Calculated properties

Experiment gives Al2GaN3 (alloy, P63mc) a band gap of 4.87 eV (film, optical transmittance and reflectance). HSE06 hybrid DFT predicts that Al2GaN3 [Immm] (uniaxially strained by -2.4% along [010], zero transverse strain) has a calculated lowest direct band-gap energy E_dir of 4.351 eV.

r2SCAN meta-GGA predicts that MoO8V2 [Cmm2] (-2.25% [010] uniaxial strain) has a mean transverse strain ε_trans of 1.426 %.

GGA-PBEsol gives HfSnTi [I4mm] a volume per atom of 19.5 Å³ per atom.

rVV10 predicts that ClOYb [R-3m] (under an applied pressure of 6 GPa) has a lowest zone-centre optic mode frequency (negative when imaginary) of 78.58 cm-1.

SCAN+rVV10 gives Cd5HgS4Se2 [P-3m1] (remark: doubtful: it includes the strain energy of another functional's geometry) a formation energy of -0.55 eV atom⁻¹.

GGA-PBEsol gives Ir3Sc2Zn [P-3m1] a resistivity ρ at 300 K of 4.6 micro-ohm cm.

GGA-PBEsol predicts that Na3PS3 [R3m] has a formation energy of -0.85 eV atom⁻¹.

GGA-PBEsol predicts that BCNi4 [P4/mmm] has an electronic density of states near the Fermi level (within about 0.2 eV) of 0.254 states/eV per atom.